Crystal; Space group; Theory; Result; lab value
Na2MgO2; P2_1/c, monoclinic; HSE06; "calculated smallest valence-to-conduction band separation at the same k-point 3.91 eV; calculated band gap with SOC 3.91 eV"; -
Cs2AgCuF6; I4/mmm, tetragonal; HSE06; calculated smallest valence-to-conduction band separation at the same k-point 1.82 eV; -
Ba2In2O5; I-42m, tetragonal; HSE06; "calculated smallest valence-to-conduction band separation at the same k-point 3.31 eV; calculated band gap with SOC 3.01 eV"; Ba2In2O5 (Ima2): optical gap 2.94 eV (at an unstated temperature, by diffuse reflectance spectroscopy, on a polycrystal)
Eu2MnSi2O7; P-42_1m, tetragonal; HSE06; calculated smallest valence-to-conduction band separation at the same k-point 2.14 eV; -